First-principles data

rutile TiO2 [P42/mnm], -1.2% biaxial strain in the (001) plane by GFN1-xTB (tight binding) => theoretical band gap E_g 1.46 eV [measured: unstrained TiO2 (rutile, P42/mnm): band gap = 3.05 eV]
monoclinic SnGeSe4 [P21/c, #14] by PET-OMat-S (machine-learned potential) => ΔH_f -0.15 eV atom⁻¹